DFT results

MACE-MPA-0 (machine-learned potential) run on Nd2O2Te [P-3m1] finished: G_Hill = 42.20 GPa, Young's modulus (Voigt–Reuss–Hill average) = 107.2 GPa, elastic stiffness coefficient c11 = 126.1 GPa, elastic stiffness coefficient c12 = 52.90 GPa, elastic stiffness coefficient c13 = 50.70 GPa, elastic stiffness coefficient c33 = 141.9 GPa
DFT-LDA run on TiCo [Pm-3m] (remark: not the ground state) finished: mean density of states in a window of roughly ±0.2 eV centred on EF = 1.321 states/eV per atom, mean carrier speed at the Fermi energy = 3.271 10⁵ m/s, maximum site-projected spin moment = 0.000 Bohr magnetons
EAM (force field) run on body-centered cubic Ta finished: volume = 18.0 Å^3/atom [experiment: volume 18.01 Å³/atom (diffraction)]
DFT-LDA run on PbZrO2Se [P4mm], +2% biaxial strain in the (100) plane finished: effective mass of electrons = 0.61 m₀
DFT (PBEsol) run on TiNbSi2 [Cmmm], +2.4% biaxial strain in the (001) plane, other dimensions held finished: lowest q = 0 optical phonon frequency ν_opt (minus sign if imaginary) = 54.55 cm^-1
DFT (PBEsol) run on Heusler MnNi2Ge [Fm-3m] finished: magnetic moment = 0.94 μ_B/atom
DFT (PBEsol) run on ordered Sn0.5Ge0.5O2 [Immm] (remark: doubtful: it includes the strain energy of another functional's geometry) finished: enthalpy of formation = -1.75 eV/atom
DFT (PBE) run on Fe8Co7Ni [P4/mmm], -2% biaxial strain in the (001) plane finished: mean density of states in a window of roughly ±0.4 eV centred on EF = 0.827 states/eV per atom, spin polarization near the Fermi level = -60.30 %, maximum site-projected spin moment = 2.795 Bohr magnetons, mean in-plane stress σ∥ (positive = tensile) = -3.159 GPa
rev-vdW-DF2 run on Pb3C2Ge [P3m1] finished: enthalpy of formation = 1.18 eV/atom
DFT-LDA run on Mo6CoCu [Pm-3] finished: mean density of states in a window of roughly ±0.2 eV centred on EF = 1.219 states/eV per atom
PET-MAD-S 1.6 (machine-learned potential) run on rock-salt NbC, +2.4% biaxial strain in the (001) plane finished: E_strain = 21.70 meV atom⁻¹, mean in-plane stress σ∥ (positive = tensile) = 13.06 GPa
DFT (PBE) run on CaCdO2 [P4/mmm] finished: crystallographic density Dx = 5.119 g cm⁻³, average distance from each atom to its closest neighbor = 2.290 angstrom, lattice parameter along the a axis = 4.313 angstrom, c-axis length = 3.217 angstrom, average distance from the Cd site to its 4 nearest neighbors = 2.157 angstrom
HSE06@PBE run on ordered PbZr0.5Hf0.5O3 [Pmm2] finished: theoretical minimum vertical band gap = 3.698 eV
PW91 run on La2Cl3Br3 [Pm], +5.4% shear strain between [010] and [001] finished: mh* (harmonic average over directions) = 0.852 m₀
DFT (PBE) run on Y2ScAlO6 [P-6m2] finished: effective mass of electrons = 0.91 m₀
DFT-LDA run on BiTe [Fm-3m], +0.5% biaxial strain in the (110) plane finished: mean density of states in a window of roughly ±0.2 eV centred on EF = 0.760 states/eV per atom, E_strain = 0.069 meV atom⁻¹, mean in-plane stress σ∥ (positive = tensile) = 0.164 GPa